Formula	Space group	Case	Method	Result	measured
orthorhombic MgZn2O3	Cmc21, No. 36	-	HSEsol	enthalpy of formation -1.99 eV per atom	-
monoclinic Mn3Cr(PO4)4	Pm, No. 6	-	r²SCAN+U	maximum local magnetic moment 3.30 μ_B; magnetic polarization J 0.04 T; energy change from FM to the most stable non-FM ordering -8 meV per magnetic atom	-
orthorhombic ZrSnO4	Cmmm, No. 65	(100) face	r²SCAN+rVV10	semilocal EA 4.91 eV; ionization potential (semilocal DFT) 7.76 eV	-
TiTcGa	P-3m1	-	DFT-r2SCAN	enthalpy of formation -0.41 eV per atom	-
monoclinic Cu2ZnSiTe3S	Cm, No. 8	-	the study of doping limits (r²SCAN, against HSE06's band edges)	CBM energy minus n-type Fermi-level pinning energy 0.78 eV; Fermi-level limit for hole doping, measured upward from the top of the valence band -0.16 eV	-
trigonal HgSbP	P3m1, No. 156	-	r²SCAN+D4	mean atomic volume 29.5 Å³/atom	-
trigonal InSiS3	P-31m, No. 162	-	G₀W₀@r²SCAN	bandgap calculated with G0W0 2.42 eV	-
monoclinic Zn16Ga8PO16N7	Pm, No. 6	gap: own, wavelength: 589, thickness: 500	r²SCAN with independent particles and B3LYP's gap, at 589 nm	sub-direct-gap refractive index n(589 nm) 2.21; refractive-index anisotropy Δn at 589 nm (when below the direct energy gap) 0.046	-
monoclinic K2SnS2	P21/c, No. 14	-	r²SCAN+rVV10	calculated electronic band gap 2.37 eV	-
rhombohedral La2C	R-3m, No. 166	-	r²SCAN+rVV10	mass density 5.80 g/cm^3; cohesive energy (E_coh) 5.61 eV per atom; N(EF) 0.598 per eV per atom	-
tetragonal NaB3	P4/mbm, No. 127	silicon substitutional on boron	the study of a defect (r²SCAN, against HSE06's band edges)	formation energy of the defect with the Fermi level at mid-gap, under growth conditions that favour it 1.85 eV; ΔHf of the defect at EF = E_VBM + Eg/2 on its energetically preferred site, in its most favorable growth limit 1.85 eV	-
Ag2O3	Fdd2	-	DFT-HSE06	mean atomic volume 12.7 Å³/atom	volume = 12.36 Å³/atom (diffraction)
Pb2Ti3O8	C2/m	interstitial H	derived from the study of a defect (r²SCAN+rVV10, against HSE06's band edges), and from the study of self-trapping (r²SCAN+rVV10, with the carrier's self-interaction removed)	energy change on substituting a proton for a hole -0.80 eV	-
orthorhombic SmInS3	Pmc21, No. 26	-	r²SCAN+rVV10	mean atomic volume 23.0 Å³/atom	-
B19 WIr	Pmma	-	r²SCAN, Reuss's bound at 300 K	r2SCAN Reuss-averaged bulk modulus at 300 K 349.1 GPa	-
orthorhombic PrCu3Ga2	Cmmm, No. 65	(001) face	DFT-r2SCAN	NH3 adsorption energy ΔE_ads in the molecular state from r2SCAN -0.83 eV	-